Simulation summary

Q: What does DFT-PBEsol give for neutral V_{Sb} (3-fold site) in a sheet of antimony trisulfide (Sb2S3) (30 atoms/cell) (remark: doubtful: the cell isn't fully relaxed)?
A: The electron affinity is 5.46 eV.

Task: estimate the hybrid DFT (HSE06) result for the HgAg2SiS3Se (010) surface in Cm (11.8 Å thick).
Answer: calculated Eg 1.95 eV

Q: What does DFT (r2SCAN) give for the Al4AgNi3 (110) surface in P4/mmm (6.1 Å thick) (remark: doubtful)?
A: The mean density of states in a window of roughly ±0.2 eV centred on EF is 0.419 states/eV per atom.

Q: What does DFT (LDA) give for the SnIn2Se (110) surface in I-42d (4.5 Å thick) (remark: doubtful: it includes the strain energy of another functional's geometry)?
A: The surface energy per unit area is 0.39 J m-2.

Q: What does DFT (LDA) give for Nb_{Ti} in δ′-dititanium nitride (12.5% Nb-doped)?
A: The mean density of states in a window of roughly ±0.4 eV centred on EF is 0.503 states/eV per atom.

Q: What does MACE-MPA-0 (machine-learned potential) give for AgNiCoAl in Pmmm?
A: The volume is 13.2 Å^3/atom.

Q: What does vdW-DF-cx give for Ni2MgCa2 in Immm?
A: The mean density of states in a window of roughly ±0.2 eV centred on EF is 0.491 states/eV per atom.

Q: What does r²SCAN+D3(BJ) give for PtSn3S6Se2 in P3m1?
A: The a is 3.669 Å and the c lattice constant is 23.51 Å.

Q: What does vdW-DF-C09 give for the ilmenite zinc metastannate (10-11) surface (13.1 Å thick)?
A: The calculated Eg is 1.35 eV.
Experimentally, bulk ZnSnO3 (R-3) has a band gap of 3.7 eV (powder, optical absorption).

Q: What does DFT (r2SCAN) give for neutral Hf_{i} in Pt3HfY2Si4 in P-4m2 (30 atoms/cell)?
A: The largest host-atom relaxation distance is 0.952 Å.

Q: What does DFT-PBEsol give for the (11-20) surface of Mg2Cd3SeTe4 in R3m (4.5 Å film)?
A: The surface energy per unit area is 0.27 J m-2.

Task: estimate the DD-RSH-CAM result for vanadium on the tin site in strontium orthostannate (Sr2SnO4) in Cmce (1 in every 4 substituted).
Answer: calculated largest gap near EF 6.141 eV, calculated ε(lowest unoccupied) − ε(highest occupied) 6.141 eV, net spin magnetisation per cell 1 μB and maximum site-projected spin moment 1.008 μB
Experiment gives undoped Sr2SnO4 (Cmce) an optical gap of 4.6 eV (roughly, at an unstated temperature, by optical absorption).